* FeAg3F7 in Cmmm: LAK density of states within about 0.4 eV of the Fermi level 0.340 states/eV per atom, spin polarisation near the Fermi level 61.37 %, largest spin moment on one atom 4.285 μB
* trigonal In₄Al₂P₃As₃ in P3m1, fixed In₄Ga₂P₃As₃ cell: GGA-PBEsol bulk modulus 66 GPa
* tetragonal CaNiSn in P4/nmm, under uniaxial strain of -2% in the [001] direction: GGA-PBEsol volume 21.6 Å³/atom
* trigonal MoSbF₆ in P3̄: GGA-PBEsol (remark: not the ground state; doubtful: the cells may be in different spin or electronic states, so their differences needn't come from the stated change) net moment 0.29 μB/atom
* S in Pnnm, +2.4% biaxial strain in the (010) plane, other dimensions held: HSE12 calculated band gap 3.62 eV; vs experimental value: unstrained S (Fddd): band gap 2.6 eV (300 K)
* orthorhombic In₂Al₂As₃Sb in Fmm2: r²SCAN mean electron mass 0.08 m_e
* C10H8N2S in P-1: TM mean electron mass 2.62 m_e
* tetragonal RbZn₄As₃ in P4/mmm, (001) biaxial strain, ε∥ = +1%, ε⊥ = 0: HSE calculated band gap 0.53 eV; vs experimental value: unstrained RbZn4As3 (P4/mmm): band gap 0.58 eV (polycrystal, Arrhenius fit of intrinsic resistivity above 595 K)